Calculated properties

hexagonal CsSnSb (P6_3mc, hexagonal) | r²SCAN+rVV10 | bulk modulus B_0: 25 GPa
hexagonal La2RuAl3 (P6_3/mmc, hexagonal) | r2SCAN | bulk modulus B_0: 83 GPa
orthorhombic VPO4 (Pnma, orthorhombic) | r²SCAN+U | Neel temperature: 28 K | MFA critical temperature T_c: 41 K | paramagnetic Curie temperature θ_p: 27 K | magnon band width: 19 meV | largest spin-wave velocity: 1.8 km/s | lowest magnon propagation speed: 1.3 km/s; vs expt.: VPO4 (Cmcm): Néel temperature 25.5 K (into an incommensurate order, by neutron diffraction, on a powder)
CaLaON (Pmma) | r²SCAN + SOC | spin-splitting energy ΔE (VB): 0.00 meV | valence-band spin-splitting coefficient α: 0.00 eV Å | conduction-electron spin splitting: 0.00 meV | coefficient α of the linear-in-k spin splitting in the conduction band: 0.00 eV Å
rhombohedral SrAsH (R3m, rhombohedral) | r2SCAN | C11: 68.8 GPa | C12: 23.6 GPa | C13: 22.0 GPa | C33: 58.0 GPa | C44: 29.7 GPa | C14: -9.5 GPa
BaRu(BO3)2 (R-3c) | HSE06 | theoretical energy gap: 1.92 eV
orthorhombic Sr3YbMn2O8 (Amm2, orthorhombic) | r²SCAN+U | magnetic moment: 0.43 μB/atom
tetragonal Mg5PtZn4 (P4/mmm, tetragonal) | r2SCAN | 5d-projected local density of states at the Fermi level per eV per platinum atom: 0.19 | 3d-projected local density of states at the Fermi level per eV per zinc atom: 0.004